Calculated properties

* BaAl2O4 (P6_322, hexagonal): HISS calculated widest gap near the Fermi level 6.482 eV, calculated gap between filled and empty levels 6.482 eV [measured: BaAl2O4 (P63): optical gap = 6.5 eV (roughly, at 10 K, by ultraviolet excitation spectroscopy, on a powder)]